Computed values

- Hf1 Se8 Si3 [#12]: DFT (r2SCAN) mean density of states in a window of roughly ±0.4 eV centred on E_F 0.143 states/eV per atom
- V2Pt2S6TeSe [Cm], on the lattice of Nb2Pt2S6TeSe: DFT-PBEsol mean NN distance 2.374 Å, mean distance between the vanadium site and the 5 closest atoms 2.372 Å
- Au4 V1 [#12]: AM05 mean density of states in a window of roughly ±0.4 eV centred on E_F 0.793 states/eV per atom, largest single-site spin moment (m_max) 2.018 μ_B [expt.: Au4 V1 (I4/m): ordered moment 1 μB (for V, pulsed-field magnetization)]
- Ba2 Mn1 S3 [#62]: DFT (r2SCAN) (remark: not the ground state) electron effective mass m* 1.30 m₀
- Be1 Cd3 Se1 Te3 [#156]: GW (G0W0 from HSE06) calculated minimum vertical band gap 1.821 eV
- O1 Po1 Sr2 [#129]: PET-MAD-S 1.6 (machine-learned potential) (remark: without LO-TO splitting) top zone-centre optical mode 393 cm^-1
- C5H4N2O2 [#11]: r²SCAN+D3(BJ) shortest bond length from O to its first coordination sphere 1.042 Å, maximum first-shell O–neighbour separation r_max 1.220 Å
- B1 Cd1 Li1 N2 [#119]: DFT (LDA) bulk modulus K 92 GPa